Calculated properties

[DFT (LDA)] tetragonal Cd2GeSe4 in I-4: cell volume per atom = 25.1 Å³ per atom
[TASK] monoclinic CuBTeSe in Cc: calculated min. direct gap = 1.742 eV
[DFT-PBEsol] monoclinic SnGeSe4 in C2, uniaxially strained by -3% along [100], zero transverse strain: lowest zone-centre optic mode frequency (negative when imaginary) = 39.64 cm⁻¹
[PET-MAD-S 1.6 (machine-learned potential)] tetragonal HfZr4Cu in P4/mmm: bulk modulus B_0 = 86 GPa
[MS0] orthorhombic Fe2CoPd in Cmmm: cell volume per atom = 12.6 Å³ per atom
[DFT-r2SCAN] tetragonal Mn2FeAl3 in P4/mmm, +2.25% shear, axes [001] and [110] (remark: without LO-TO splitting): highest Γ-point phonon frequency = 355 cm⁻¹
[HSE06+D3(BJ)] monoclinic Cd4Sb3AsBr4 in Cm: calculated band-gap energy = 0.89 eV
[DFT-HSE06] tetragonal SrAuIn2Ge in I4mm, uniaxial strain ∥ [110]: +0.5% (remark: without LO-TO splitting): highest Γ-point phonon frequency = 210 cm⁻¹
[DFT-HSE06] trigonal NaLiV2S4 in P-3m1, using the NaLiTa2S4 cell parameters: calculated min. direct gap = 0.662 eV
[DFT-r2SCAN] rhombohedral CsRb2InI6 in R3: ε_s = 6.2
[PET-OMat-S (machine-learned potential)] trigonal Hf3NbC2Si2 in P3m1: E_f = -0.76 eV per atom
[PET-OMAD-S (machine-learned potential)] tetragonal RuSn2 in I4/mcm, +2% biaxial strain parallel to (110): lowest zone-centre optic mode frequency (negative when imaginary) = 71.34 cm⁻¹
[PET-OMAD-S (machine-learned potential)] rhombohedral Al2AsSb in R-3m: shear modulus (VRH average) = 32.19 GPa, Hill-averaged Young's modulus = 83.93 GPa, C11 = 114.2 GPa, C12 = 46.73 GPa, C13 = 52.11 GPa, C33 = 110.7 GPa
[DFT-r2SCAN] hexagonal cadmium monoxide in P6_3/m: cell volume per atom = 19.9 Å³ per atom [experimental value: CdO (Fm-3m): volume = 12.95 Å³/atom (diffraction)]
[Tersoff (force field)] tetragonal SiGe in P-4m2, uniaxial strain ∥ [100]: +1%: cell volume per atom = 21.4 Å³ per atom
[DFT-HSE06] orthorhombic BaCaZnP2 in Cmc2_1: calculated band-gap energy = 1.24 eV
[DFT (LDA)] cubic Ta2NbRe in Fm-3m: average DOS within approximately ±0.2 eV of the Fermi level = 0.695 states/eV per atom, avg. Fermi velocity v_F = 6.778 10⁵ m/s
[HSE03] MgLaRhGe2 in I-4m2: lowest zone-centre optic mode frequency (negative when imaginary) = 101.6 cm⁻¹
[MACE-MPA-0 (machine-learned potential)] orthorhombic Cu2HgSnS2Te2 in Fmm2: E_f = -0.21 eV per atom
[BLYP] triclinic ZnZrPbO5 in P-1: calculated band-gap energy = 1.30 eV
[WC] tetragonal TiMo2Ru3 in P4/mmm, using the TiTa2Ru3 cell parameters: average DOS within approximately ±0.2 eV of the Fermi level = 1.198 states/eV per atom
[DFT-PBEsol] orthorhombic Ca3SnF2 in Cmcm, +1.6% biaxial strain parallel to (001) (remark: doubtful): relative permittivity ε_r (electronic contribution, averaged over directions) = 10.86, n_∞ (orientational average) = 3.296
[PET-OMAD-S (machine-learned potential)] Ta2NbGa2 in P4/mbm: lowest zone-centre optic mode frequency (negative when imaginary) = 74.64 cm⁻¹
[HISS] triclinic Zr3CuAu2Ga3Sn3 in P-1: cell volume per atom = 18.7 Å³ per atom